First-principles data

Formula	Space group	Case	Method	Remark	Result	experiment
La2Pd3TiGe4	#115	point defect Va_{Pd}^0 (4-fold site), supercell size: 30 atoms, reference: pure elements	HSE06	doubtful: it includes the strain energy of another functional's geometry	formation energy 3.05 eV	-
TaNbAgS4	P3m1	sheet, 1 layer	LDA	-	density of states within about 0.2 eV of the Fermi level 0.387 states/eV per atom	-
TaNb2C2	#166	(11-20) surface plane, 7.8 Å thick	HSE06	-	theoretical band gap 0.00 eV	-
UCu2P2O10	#12	point defect P_{Cu}^0, 30-site supercell	HSE06	doubtful	theoretical widest gap near the Fermi level 0.960 eV; net spin moment of the cell 0.000 μB; largest spin moment on one atom 1.059 μB	-
Pb2SnS2Te	#164	-	r²SCAN	-	theoretical band gap 0.44 eV	-
Sr2LaCu9	C2/m	neutral La-on-Sr antisite, 36-atom cell, from the pure elements	SevenNet-0 (machine-learned potential)	-	formation energy -0.31 eV	-
Cu3Au-type Pt3Pb	-	-	vdW-DF2	-	volume 19.8 Å³/atom	volume 16.71 Å³/atom (diffraction)
Pd4Ni	-	(001) film, about 9 Å thick ({100} on the underlying cubic axes)	PBEsol+SOC	-	net magnetic moment 0.37 μB/atom	-